Calculated properties

PBEsol run on Si2Ge5C (P-42m) finished: cell volume per atom = 19.0 Å³/atom
LDA run on Pd (Fm-3m) finished: cell volume per atom = 14.1 Å³/atom; vs measured: volume 14.71 Å³/atom (diffraction)